First-principles data

We ran DFT (r2SCAN) on Zr3GeC2 (P63/mmc) and found that its G is 116 GPa and its Young's modulus E is 284 GPa.

We ran r2SCANh on CeAl2N3 (Cmc21) and found that its computed E_g (direct) is 1.54 eV, its computed band gap with SOC is 1.48 eV, its D_calc is 5.05 g/cm³ and its E_compound − E_competing phases is 64 meV atom⁻¹.

We ran DFT (r2SCAN) on Sm2IrB3 (P6/mmm) and found that its D_calc is 9.71 g/cm³, its E_compound − E_competing phases is 250 meV atom⁻¹ and its electronic DOS g(E_F) is 0.63 per eV per atom.

When Na15Mg4Al7Sn4O30 (C2) is calculated with DFT (r2SCAN), the D_calc is 4.22 g/cm³, the E_compound − E_competing phases is 39 meV atom⁻¹ and the atomization energy per atom is 4.88 eV atom⁻¹.

When ordered Mg0.5Zn0.5CN2 (I212121) is calculated with DFT (r2SCAN), the computed band gap is 4.13 eV.

We ran DFT (r2SCAN) on CrB-type calcium monosilicide (Cmcm) and found that its formation energy from the elements is -0.61 eV atom⁻¹. In the lab, it shows a formation enthalpy of -99.2 kJ/mol (give or take 0.023, at 298 K, from vapour pressures by Knudsen effusion).

We ran DFT (r2SCAN) on LiNb7O12 (P21/c) and found that its D_calc is 5.58 g/cm³, its E_compound − E_competing phases is 63 meV atom⁻¹ and its atomization energy per atom is 6.62 eV atom⁻¹.

We ran DFT (r2SCAN) on KNaTiGeO5 (P1) and found that its volume is 17.9 Å³ per atom.

When SiC (silicon carbide) (P21) is calculated with DFT (r2SCAN), the formation energy from the elements is -0.23 eV atom⁻¹. Measurements on SiC (phase not stated) find a formation enthalpy of -65.3 kJ/mol (298 K, marked uncertain).

When Ti2V2Mn3Co (R-3m) is calculated with DFT (r2SCAN), the bulk elastic modulus is 91 GPa.

We ran DFT (r2SCAN) on the DyRh2B2 (103) surface (I4/mmm) and found that its E_surf is 1.82 J/m².

We ran r2SCAN+rVV10 on Cs3Rb3Sr4Nb2O12 (C2/m) and found that its bulk elastic modulus is 77 GPa.

We ran an optimally tuned hybrid (PBE-based) on NaHoCd2O4 (Cmmm) (remark: 4f levels left out) and found that its computed lowest direct band gap minus fundamental band gap from the optimally tuned hybrid is 0.00 eV, its tuned fraction of short-range exact exchange is 22.0 % and its spread of the Wannier function used for tuning is 1.28 Å².

We ran r2SCAN+rVV10 on the (100) surface of CrMnSi2 (P21) and found that its E_surf is 2.19 J/m².

When KBaScWO6 (F-43m) is calculated with DFT (PBEsol), the volume is 13.1 Å³ per atom.

We ran DD-r2SCANH on MgTiN2 (Pnma) and found that its computed band gap is 1.78 eV.

We ran DFT (r2SCAN) on La6Ni10Br (Cmmm) and found that its D_calc is 7.05 g/cm³, its E_compound − E_competing phases is 66 meV atom⁻¹, its atomization energy per atom is 4.59 eV atom⁻¹ and its electronic DOS g(E_F) is 0.59 per eV per atom.

We ran r2SCAN+U on the Hf2TiO6 (31-1) surface (P21/c) and found that its E_vac − E_VBM is 7.07 eV.

We ran r2SCAN+rVV10 on SrY3Si4 (P-1) and found that its G is 58 GPa and its Young's modulus E is 140 GPa.

We ran DFT (r2SCAN) on Sc9B6N4H4 (P3m1) and found that its volume is 10.2 Å³ per atom.

We ran DFT (r2SCAN) on the AuCd16Ge8Si8P31 (01-1) surface (P1) (remark: may be polar) and found that its E_surf is 0.79 J/m².

We ran DFT (r2SCAN) on HfGeO4 (hafnium germanate) (I41md) and found that its D_calc is 7.94 g/cm³, its E_compound − E_competing phases is 136 meV atom⁻¹ and its atomization energy per atom is 6.29 eV atom⁻¹.

We ran r2SCAN+rVV10 on Na2Zn11S12 (P-4m2) (face: (1 0 0)) and found that its minimum surface energy among terminations of the (100) plane is 0.70 J/m².

When Ti3W2Pt2C4 (R-3m) is calculated with DFT (r2SCAN), the volume is 11.7 Å³ per atom.